{"compound": "TaWTe4", "system": "sheet, +1.5% biaxial strain in its plane", "method": "DFT-PBEsol", "electron work function [eV]": 4.95}
{"compound": "VS2", "space_group": "P-3m1", "method": "LDA (VWN)", "average DOS within approximately ±0.2 eV of the Fermi level [states/eV per atom]": 0.682, "average band velocity magnitude at E_F [10⁵ m/s]": 3.448}
{"compound": "Zn2CdMnO4", "space_group": "P3m1", "system": "constrained to the MgCdZn2O4 lattice", "method": "DFT-PBE", "avg. NN distance r_NN [Å]": 2.017, "avg. NN distance at the Mn site (4 neighbors) [Å]": 2.026}
{"compound": "B1 gallium nitride", "system": "under uniaxial strain of -0.8% in the [111] direction", "method": "RPBE", "calculated min. direct gap [eV]": 2.448, "experimental value": "unstrained GaN (P63mc): band gap 3.34 eV"}
{"compound": "face-centered cubic iridium", "method": "DFT (r2SCAN)", "C44 [GPa]": 277.5, "ν_VRH": 0.238, "aggregate compressional wave velocity V_P [km/s]": 5.574, "transverse acoustic velocity v_T in polycrystalline form [km/s]": 3.267, "elastic-constant Debye temperature T_D [K]": 445.2, "experimental value": "C44 263 GPa (fcc), Poisson's ratio 0.26, longitudinal speed of sound 5.32 km/s (polycrystal), transverse speed of sound 3.14 km/s (cubic, 0 K), Debye temperature 420 K (cubic)"}
{"compound": "MoWP3Sb", "space_group": "Cm", "method": "PET-MAD-S 1.6 (machine-learned potential)", "compression modulus [GPa]": 149}
{"compound": "Ni4Pt4CoFe3", "space_group": "Pmm2", "system": "under uniaxial strain of +2% in the [100] direction", "method": "DFT-PBE", "volume per atom [Å³/atom]": 13.0}
{"compound": "W2S3Se", "space_group": "P-3m1", "system": "P-3m1 ordered phase, 20% dissimilar pairs", "method": "rVV10", "remark": "doubtful: it includes the strain energy of another functional's geometry", "E_form [eV per atom]": -0.76}
{"compound": "PbAl2ZrO6", "space_group": "P4/mmm", "method": "DFT (r2SCAN)", "calculated min. direct gap [eV]": 3.052}
{"compound": "CrAgSSe", "space_group": "R3m", "method": "PBEsol+U", "average electron effective mass [m_e]": 0.36}
{"compound": "K4Br3Cl", "space_group": "Pm-3m", "method": "DFT-PBE", "E_form [eV per atom]": -1.88}
{"compound": "Mn2LaSi2", "space_group": "I4/mmm", "method": "DFT-PBEsol", "E_form [eV per atom]": -0.57}
{"compound": "SrCdHf2O6", "space_group": "Fm-3m", "method": "SevenNet-l3i5 (machine-learned potential)", "wavenumber of the lowest-lying optical phonon at the Brillouin zone centre (negative if imaginary) [1/cm]": -215.7}
{"compound": "Ba3Sr3Sn2S2", "space_group": "P-4m2", "method": "PBE0", "calculated min. direct gap [eV]": 0.857}
{"compound": "GeSi6C", "space_group": "Pm", "method": "DFT-PBEsol", "remark": "doubtful", "average DOS within approximately ±0.2 eV of the Fermi level [states/eV per atom]": 0.116}
{"compound": "Mo3TiSe8", "space_group": "P-6m2", "method": "vdW-DF-cx", "volume per atom [Å³/atom]": 20.3}
{"compound": "SnSi4C5", "space_group": "R3m", "method": "SevenNet-l3i5 (machine-learned potential)", "isotropic shear modulus μ (Hill approximation) [GPa]": 111.3, "VRH-averaged elastic modulus E [GPa]": 283.6, "C11 [GPa]": 376.4, "C12 [GPa]": 162.0, "C13 [GPa]": 97.18, "C33 [GPa]": 416.2}
{"compound": "Pb2ZrTiO6", "space_group": "Pmm2", "method": "BLYP", "calculated min. direct gap [eV]": 2.479}
{"compound": "SmMn2Si2", "space_group": "I4/mmm", "system": "-3% biaxial strain in the (001) plane", "method": "DFT (LDA)", "average DOS within approximately ±0.2 eV of the Fermi level [states/eV per atom]": 2.375, "spin polarization around the Fermi energy [%]": 80.78, "largest atomic spin magnetic moment [Bohr magnetons]": 5.381}
{"compound": "BiGaO4", "space_group": "P3121", "system": "(0001) plane strained biaxially by +3%", "method": "DFT-PBE", "remark": "doubtful", "hole effective mass m_h* harmonically averaged over directions [m_e]": 6.195}
{"compound": "indium bismuthide", "space_group": "P4/nmm", "system": "under uniaxial strain of +1.2% in the [001] direction", "method": "DFT-PBEsol", "volume per atom [Å³/atom]": 29.3, "experimental value": "unstrained InBi (P4/nmm): volume 29.88 Å³/atom (diffraction)"}
{"compound": "paraelectric cesium dihydrogen phosphate", "system": "under uniaxial strain of -4.5% in the [001] direction", "method": "DFT-PBEsol", "average electronic part of the relative permittivity": 2.475, "orientationally averaged refractive index in the long-wavelength limit": 1.573, "experimental value": "unstrained CsH2PO4 (P21/m): refractive index 1.508 (at 589 nm, least principal value, optical microscopy)"}
{"compound": "GaZnPS", "space_group": "R3m", "method": "HSE06@PBE", "calculated min. direct gap [eV]": 2.784}
{"compound": "CdMgTe2", "space_group": "I-42d", "method": "r2SCAN+rVV10", "volume per atom [Å³/atom]": 34.0}
{"compound": "Ga5AlN6", "space_group": "R3", "method": "DFT-PBEsol", "hole effective mass m_h* harmonically averaged over directions [m_e]": 0.470}
{"compound": "sodium antimonate", "space_group": "Cmcm", "method": "MACE-MPA-0 (machine-learned potential)", "E_form [eV per atom]": -1.71}
{"compound": "Ge2C3", "space_group": "R3m", "method": "GFN1-xTB (tight binding)", "average DOS within approximately ±0.2 eV of the Fermi level [states/eV per atom]": 0.182}
{"compound": "beta-tin nitride", "method": "DFT (LDA)", "remark": "doubtful: the gap is so narrow that the bands may be inverted", "hole effective mass m_h* harmonically averaged over directions [m_e]": 2.251}
{"compound": "HfSSe", "space_group": "P2/m", "method": "B3LYP", "calculated E_g [eV]": 1.71}
{"compound": "cubic perovskite strontium titanate", "method": "revTPSS", "volume per atom [Å³/atom]": 12.1, "experimental value": "volume 11.85 Å³/atom (diffraction)"}
{"compound": "GeBi2Te4", "system": "sheet", "method": "optB88-vdW", "E_form [eV per atom]": -0.13}
{"compound": "ZnHg2Te3", "space_group": "C2", "system": "under uniaxial strain of +1% in the [100] direction", "method": "DFT (LDA)", "remark": "doubtful", "average electron effective mass [m_e]": 0.23}